At the SevenNet-0 (machine-learned potential) level, MgTiO$_3$ (space group P4mm) (remark: doubtful: the cell is unstable against strain in DFT) shows a second-order elastic constant C$_{11}$ of 157.2 GPa, a second-order elastic constant C$_{12}$ of 26.55 GPa, a second-order elastic constant C$_{13}$ of 28.27 GPa, a second-order elastic constant C$_{33}$ of 59.43 GPa and a second-order elastic constant C$_{44}$ of -545.5 GPa.
At the PBE level, Nb$_8$AsP$_7$ (space group C2) (+1% [100] uniaxial strain) shows a lattice parameter along the a axis of 4.805 Å, a lattice constant b of 11.41 Å, a c lattice constant of 9.508 Å, a mass per unit volume of 6.594 g/cm^3, a mean nearest-neighbour (NN) spacing of 2.539 Å and a shortest As–X distance (X in the first shell) of 2.591 Å.
According to PBE, SnSiGe$_2$ (space group R3m) ((0001) biaxial strain, ε = +0.8%) has a D(E) averaged from about 0.2 eV below to about 0.2 eV above E$_F$ of 0.057 states/eV per atom, an E$_{strained}$ − E$_{unstrained}$ of 1.178 meV/atom and a mean in-plane stress σ$_∥$ (positive = tensile) of 1.015 GPa.
At the PBEsol level, MgHgZnTe$_3$ (space group Pm) shows an energy relative to the P3m1 ordering with 33% unlike pairs of 1.175 meV/atom.
At the PBE level, MgV$_2$O$_6$ (space group C2/m) shows a V/N of 14 Å3/atom. As measured, it has a volume of 11.28 Å³/atom (diffraction).
At the LDA level, C11b CuZr$_2$ shows a formation enthalpy of -0.1 eV atom⁻¹. Experimentally, it has a formation enthalpy of -33 kJ/mol (by calorimetry).
According to PBEsol, GaFeO3 (space group R-3) has a formation enthalpy of -1.6 eV atom⁻¹.
At the PBE level, Hg$_2$SSe (space group P3m1) ((0001) biaxial strain, ε = -1%) shows a lowest zone-centre optic mode frequency (negative when imaginary) of 20.82 cm-1.
At the PBE level, L12 ScAl$_3$ ((001) biaxial strain, ε = -1.5%) shows a lowest zone-centre optic mode frequency (negative when imaginary) of 233.3 cm-1.
According to rSCAN, a two-dimensional structure of HfTiTe$_6$ has a D(E) averaged from about 0.2 eV below to about 0.2 eV above E$_F$ of 0.321 states/eV per atom.
According to HSE06@PBE, HfZr$_3$S$_8$ (space group I-42m) has a theoretical direct band gap of 2.230 eV.
According to PET-MAD-S 1.6 (machine-learned potential), CdHgSe2 (space group P3m1) (-4.5% biaxial strain in the (11-20) plane) has a lowest zone-centre optic mode frequency (negative when imaginary) of 23.69 cm-1.
At the PET-MAD-S 1.6 (machine-learned potential) level, NiCu$_2$Al (space group F-43m) shows a V/N of 12 Å3/atom.
According to Stillinger-Weber (force field), a two-dimensional structure of MoW$_2$Se$_6$ (remark: without LO-TO splitting) has a highest phonon wavenumber at q = 0 (without LO–TO splitting) of 385 cm-1.
According to GFN1-xTB (tight binding), MoSSe (space group Cm) ((100) biaxial strain, ε = -1.2%) has a theoretical band gap E$_g$ of 1.4 eV. In experiments on MoSSe (Janus 1H monolayer, P3m1), the optical gap is 1.75 eV (monolayer, 77 K, photoluminescence).
At the PBE level, Bi$_2$RuFeO$_6$ (space group P4/mmm) (under 8 GPa pressure) shows a theoretical band gap E$_g$ of 0.0 eV.